chalcopyrite CuBS2, +1% biaxial strain in the (110) plane | GW (G0W0@HSE06) | calculated direct band gap: 2.849 eV [expt.: CuBS2 (I-42d): optical gap = 3.61 eV (at an unstated temperature, by diffuse reflectance, on a powder)]
LaNi4Zn [Cmmm], on the lattice of LaPd4Zn | DFT (LDA) | density of electronic states g(E) within roughly 0.2 eV on either side of the Fermi level: 0.795 states/eV per atom
Al6BAs7 [R3m, No. 160] | DFT-PBEsol | calculated band-gap energy: 0.34 eV
SnGaMg2 [I4/mmm, No. 139] | DFT (LDA) | ΔH_f: -0.15 eV atom⁻¹
trigonal BaSi2 [P-3m1], at 2 GPa | HSE03 | cell volume per atom: 24.5 A^3/atom [expt.: BaSi2 (P-3m1) at ambient pressure: volume = 25.20 Å³/atom (diffraction)]
Sn7S5Se2 [R-3m] | PET-OMAD-S (machine-learned potential) | single-crystal elastic constant C44: 46.21 GPa | isotropic Poisson ratio (VRH): 0.316 | polycrystalline longitudinal elastic wave velocity v_l: 4.016 km/s | shear sound speed (polycrystalline): 2.083 km/s | elastic-constant Debye temperature T_D: 239.4 K
VHfN2 [P-6, No. 174] | DFT-r2SCAN | 300 K lattice-scattering resistivity in the basal plane: 70.67 uOhm cm | phonon-limited resistivity along the c axis at 300 K: 116.3 uOhm cm | EPC constant λ: 0.629 | electron mean free path (EMFP) at 300 K: 1.754 nm
W2NbTa [Fm-3m, No. 225] | DFT-r2SCAN | EPC constant λ: 0.450 | electron mean free path (EMFP) at 300 K: 11.92 nm
SnPb2SrO [P4/mmm, No. 123], on the lattice of Ba2SrSnO | SCAN+rVV10 (remark: doubtful) | density of electronic states g(E) within roughly 0.2 eV on either side of the Fermi level: 0.279 states/eV per atom
CoPdO2 delafossite, +1.6% biaxial strain in the (10-10) plane, other dimensions held | DFT-r2SCAN | mean NN distance: 1.937 angstrom | shortest O nearest-neighbour distance: 1.904 angstrom | maximum first-shell bond length around oxygen: 2.035 angstrom
L11 CuPt, at 6 GPa | DFT-r2SCAN (remark: without LO-TO splitting) | highest-frequency Γ mode without LO–TO splitting: 255 cm^-1
YSi2 [P6/mmm] | DFT-PBEsol (remark: without LO-TO splitting) | highest-frequency Γ mode without LO–TO splitting: 417 cm^-1
Ca2SbBr [P4/mmm, No. 123] | DFT-r2SCAN | ΔH_f: -1.64 eV atom⁻¹
SnPb4Se2Te3 [R3m, No. 160], -4.5% biaxial strain in the (0001) plane | MACE-MPA-0 (machine-learned potential) | wavenumber of the lowest-lying optical phonon at the Brillouin zone centre (negative if imaginary): 29.92 cm^-1
Bi2SnAu3 [Fmmm, No. 69] | r2SCAN-L | cell volume per atom: 25.4 A^3/atom
SmOsGe3 [I4mm] | PBEsol+SOC | density of electronic states g(E) within roughly 0.2 eV on either side of the Fermi level: 1.939 states/eV per atom | largest local spin magnetic moment μ_spin: 5.318 Bohr magnetons | largest orbital moment magnitude on any atom: 2.039 Bohr magnetons
nickel disilicide [Pnnm, No. 58] | WC | calculated band-gap energy: 0.00 eV
FeMnB2 [Imm2, No. 44] | DFT-PBEsol | wavenumber of the lowest-lying optical phonon at the Brillouin zone centre (negative if imaginary): 273.7 cm^-1
GaCo3Mg2 [R-3m, No. 166], +2% biaxial strain in the (0001) plane | PBEsol+DMFT | long-time d-shell moment in the paramagnet (maximum over sites): 0.751 Bohr magnetons | largest equal-time local magnetic moment of any d shell: 1.521 Bohr magnetons | m*/m_band: 2.466
InYBr6 [C2, No. 5] | r2SCAN+rVV10 | cell volume per atom: 32.6 A^3/atom
AlIn3S6 [R3, No. 146] | DFT-r2SCAN | cell volume per atom: 20.9 A^3/atom
VNb3Se10 [Pm, No. 6] | mTASK | calculated direct band gap: 0.282 eV
InAu4Sr [F-43m, No. 216] | DFT-PBEsol | ΔH_f: -0.42 eV atom⁻¹
NbVC2 [I41/amd, No. 141], on the lattice of TaNbC2 | DFT-r2SCAN | mean NN distance: 2.210 angstrom | ⟨d_NN⟩ (V site, 6-fold coordination): 2.225 angstrom